* Mg3ZnO4 [Pm-3m]: revPBE calculated lowest direct band-gap energy E_dir 3.540 eV
* MoReSe4, two-dimensional (2D) nanosheet: DFT (PBEsol) mean nearest-neighbour distance 2.501 Å, height difference Δz between the highest and lowest atoms 3.587 Å, length of lattice vector a 3.184 Å, cell length b 5.677 Å, ⟨dNN⟩ (Se site, 3-fold coordination) 2.523 Å
* Hf2CSi [R-3m], at 2 GPa: MACE-MPA-0 (machine-learned potential) volume per atom 15.4 Å³/atom
* LiPbAs [P42/mmc]: DFT (PBEsol) length of lattice vector a 4.861 Å, c-axis length 6.911 Å, density ρ 5.880 g cm⁻³, mean nearest-neighbour distance 2.614 Å
* 4H-Ge [P6_3/mmc]: DFT (PBE) volume per atom 23.9 Å³/atom [measured: Ge (Fd-3m): volume 22.63 Å³/atom (diffraction)]
* Ag3CuCo2Sn2 [Amm2], uniaxial strain ε = -1.5% along [100]: CHGNet 0.3.0 (machine-learned potential) E_strain 0.988 meV per atom, uniaxial stress (+ tensile, − compressive) -1.291 GPa
* YInAl2N4 [P4/mmm]: PET-OMat-S+D3(BJ) (machine-learned potential) min. optical phonon freq. at Γ (imag. as negative) -235.6 cm^-1
* Li2TaNbO6 [C2], -1.5% (001) biaxial strain: r2SCAN meta-GGA E_strain 4.883 meV per atom, average of the two in-plane principal stresses (tension taken as positive) -4.490 GPa
* SiGe5N8 [Pm], +2.25% shear strain between [010] and [001]: PBEsol+D3(BJ) average electron effective mass 0.27 m_0
* In2GeSiO7 [Cm], uniaxial strain ε = +1.5% along [100]: SevenNet-l3i5+D3(BJ) (machine-learned potential) volume per atom 12.7 Å³/atom
* HfZrSi2O8 [I-4m2], +4.5% shear strain between [110] and [001]: DFT (PBE) (remark: doubtful: the result may have an error that comes from the set-up or the analysis) average electron effective mass 2.08 m_0
* rocksalt YAs: DFT (PBE) density of states within about 0.2 eV of the Fermi energy 0.111 states/eV per atom
* SnSi2O6 [C222], P = 4 GPa: DFT (PBEsol) (remark: doubtful) harmonic average of the effective mass of holes over crystal directions 1.764 m_0
* CoMo2 [Fmmm]: DFT (PBEsol) density ρ 10.30 g cm⁻³, mean nearest-neighbour distance 2.529 Å, length of lattice vector a 3.528 Å, cell length b 3.882 Å, c-axis length 11.81 Å, ⟨dNN⟩ (Co site, 8-fold coordination) 2.576 Å
* YScAlN3 [Pm]: HSEsol calculated lowest direct band-gap energy E_dir 1.567 eV
* TiMo3Co8 [P-4m2]: DFT (PBE) net spin moment 0.34 μ_B/atom